B19 WIr, -0.75% biaxial strain in the (001) plane by LDA -> calculated energy band gap 0.0 eV
rutile germanium(IV) oxide, +4.5% biaxial strain in the (100) plane by optB86b-vdW -> calculated min. direct gap 0.941 eV [experimental value: unstrained GeO2 (rutile, P42/mnm): band gap = 4.68 eV (10 K, optical absorption)]
AuCd-type MoPt by PET-OMAD-S (machine-learned potential) (remark: without LO-TO splitting) -> top zone-centre optical mode 221 cm⁻¹
CaCrSe4 in I4_1/amd by RPBE (remark: doubtful: it includes the strain energy of another functional's geometry) -> heat of formation -0.6 eV per atom
AgMgPdSn in F$\bar{4}$3m, #216 by r²SCAN -> DOS within ~0.2 eV of E$_{F}$ 0.240 states/eV per atom, mean Fermi speed 11.66 10⁵ m/s
BP in P63/mmc by PET-OMAD-S (machine-learned potential) -> average volume per atom 10 A^3/atom [experimental value: BP (F-43m): volume = 11.68 Å³/atom (diffraction)]
2H-aluminium nitride, +2% biaxial strain in the (0001) plane by GGA-PBEsol -> out-of-plane strain normal to (0001) -1.266 %
B1 rubidium hydride by GGA-PBE -> isotropic Poisson ratio (VRH) 0.200, v$_{L}$ (polycrystal) 2.964 km/s, v$_{t}$ (polycrystal) 1.815 km/s, θ$_{D}$ from elastic constants 197.2 K
AlB2-type yttrium diboride in P6/mmm, #191, -1% uniaxial strain along [11-20] by LDA -> DOS within ~0.2 eV of E$_{F}$ 0.346 states/eV per atom, mean Fermi speed 5.809 10⁵ m/s, ΔE vs. the undeformed cell 1.369 meV per atom, longitudinal stress in uniaxial tension (+) or compression (−) -3.777 GPa
rocksalt lead monoselenide by GGA-PBEsol (remark: without LO-TO splitting) -> top zone-centre optical mode 50 cm⁻¹ [experimental value: zone-centre TO phonon = 44 cm⁻¹ (NaCl type, 77 K)]
cubic tripotassium bismuthide in Fm$\bar{3}$m, #225, at 1 GPa by MACE-MPA-0 (machine-learned potential) -> average volume per atom 37 A^3/atom [experimental value: K3Bi (P63/mmc) at ambient pressure: volume = 45.17 Å³/atom (diffraction)]
wurtzite indium mononitride, at 3 GPa by HSE -> calculated min. direct gap 0.814 eV [experimental value: InN (wurtzite, P63mc) at ambient pressure: band gap = 0.7 eV (298 K, approximate)]
fluorite-type cobalt disilicide in Fm$\bar{3}$m, #225, at 8 GPa by GGA-PBE -> DOS within ~0.2 eV of E$_{F}$ 0.338 states/eV per atom, mean Fermi speed 7.470 10⁵ m/s
LuPdSb in F$\bar{4}$3m, #216, on the lattice of LuNiSb by PET-OMat-S (machine-learned potential) (remark: without LO-TO splitting) -> top zone-centre optical mode 194 cm⁻¹
copper in Fm$\bar{3}$m, #225, at 3 GPa by GGA-PBE -> DOS within ~0.2 eV of E$_{F}$ 0.295 states/eV per atom, mean Fermi speed 10.96 10⁵ m/s, intraband plasma frequency ω$_{p}$ (isotropic average) 9.161 eV, directionally averaged resistivity–mean free path product 6.454 10⁻¹⁶ Ω m² [experimental value: Cu (Fm-3m) at ambient pressure: plasma energy = 8.8 eV (Drude fit to optical data)]
TaNiSi in F$\bar{4}$3m, #216 by GGA-PBEsol -> B$_{0}$ 203 GPa